Simulation summary

| compound | symmetry | case | theory | remark | result | observed |
|---|---|---|---|---|---|---|
| Al2SeS | Cmmm | 1 + 1 superlattice | PBE0 | - | calculated band gap 1.7 eV | - |
| MgZnC | P4/nmm | 1 + 1 superlattice | DFT-PBEsol | doubtful | electron effective mass 0.32 electron masses | - |
| YNi₂Si₂ | P4/nmm | - | MACE-MPA-0 (machine-learned potential) | - | volume 15 Å³ per atom | YNi2Si2 (I4/mmm): volume 14.97 Å³/atom (diffraction) |
| tetragonal barium dioxide | - | - | OFR2 | - | calculated band gap 2.3 eV | - |
| AlGaS₂Te | Imm2 | m/n superlattice, m = 1, n = 1 | PET-OMat-S (machine-learned potential) | - | volume 27 Å³ per atom | - |
| BaAg₂ZnGe | Imm2 | - | optB86b-vdW | doubtful: it includes the strain energy of another functional's geometry | formation energy -0.3 eV per atom | - |
| CsAuSe | Cmcm | - | DFT-HSE06 | - | volume 38 Å³ per atom | volume 35.34 Å³/atom (diffraction) |
| CsZnP | P63/mmc | - | r2SCANh | - | calculated band gap 1.1 eV | - |
| SrCaF₄ | P4/nmm | m/n superlattice, m = 4, n = 4 | DFT-r2SCAN | - | volume 15 Å³ per atom | - |
| AuCu₂ | Cmcm | - | BLYP | doubtful: it includes the strain energy of another functional's geometry | formation energy 0.0 eV per atom | - |
| AlInB₄ | Pmmm | m/n superlattice, m = 1, n = 1 | DFT-r2SCAN | - | density of states within about 0.4 eV of the Fermi level 0.146 states/eV per atom | - |
| Hf₄Os₂Al₃In₃ | P6̄m2 | m/n superlattice, m = 1, n = 1 | optB88-vdW | - | calculated band gap 0.0 eV | - |